First-principles data

According to GGA-PBEsol, rutile IrO₂ has a D(E) averaged from about 0.2 eV below to about 0.2 eV above EF of 0.483 states/eV per atom. According to WC+SOC, fcc Ni has a D(E) averaged from about 0.2 eV below to about 0.2 eV above EF of 1.708 states/eV per atom, a ⟨vF⟩ of 2.769 10⁵ m/s and a maximum local spin moment of 0.663 Bohr magnetons. As measured, it has an ordered moment of 0.6 μB (for Ni, reduced to saturation at 0 K).